Calculated properties

Rb2Mg2PBi (P4mm); PBEsol; average volume per atom: 30.5 Å3/atom
trigonal ordered In0.375Ga0.625As (P3m1); r²SCAN; average volume per atom: 24.9 Å3/atom
cubic Cu3AsS4 (P-43m), +2% [110] uniaxial strain; r²SCAN; average volume per atom: 18.3 Å3/atom; vs lab value: unstrained Cu3AsS4 (Pmn21): volume = 18.46 Å³/atom (diffraction)
Zn5S2SeTe2 (R3m), +0.5% uniaxial strain along [1-100]; HSE06; average volume per atom: 24.2 Å3/atom
Sr2SSe (R3m); PBEsol; average volume per atom: 28.3 Å3/atom
tetragonal NaIn3P2Te2 (P-4m2); PBEsol; average volume per atom: 30.9 Å3/atom
monoclinic Sc4GeSe2P (P2/m); MACE-MPA-0 (machine-learned potential); average volume per atom: 20.2 Å3/atom
hexagonal LiF2H (P63/mmc); PBEsol; average volume per atom: 8.4 Å3/atom
orthorhombic ordered TaSi0.5Ge0.5 (Amm2); PET-OMAD-S (machine-learned potential); average volume per atom: 15.6 Å3/atom
rhombohedral Ti2PtN (R-3m); HISS; average volume per atom: 12.4 Å3/atom
tetragonal LaZn4 (I4/mmm); PBEsol; average volume per atom: 18.4 Å3/atom; vs lab value: LaZn4 (Cmcm): volume = 20.01 Å³/atom (296 K, diffraction)
Ag3PS4 (I-42m); PET-OMAD-S (machine-learned potential); average volume per atom: 20.8 Å3/atom; vs lab value: Ag3PS4 (Pmn21): volume = 21.32 Å³/atom (diffraction)
tetragonal LaNbO4 (I41/amd); HSE06; average volume per atom: 16.4 Å3/atom; vs lab value: LaNbO4 (C2/c): volume = 13.95 Å³/atom (diffraction)
Ru3As2 (P-3m1); MS0; average volume per atom: 15.0 Å3/atom
L1₂-ordered Pt3Ag, -1.6% [001] uniaxial strain; PET-OMat-S (machine-learned potential); average volume per atom: 15.9 Å3/atom; vs lab value: unstrained Pt3Ag (Pm-3m): volume = 14.83 Å³/atom (diffraction)
tetragonal DyTi2Co2 (I4/mmm), +1.5% [100] uniaxial strain; PBEsol; average volume per atom: 16.4 Å3/atom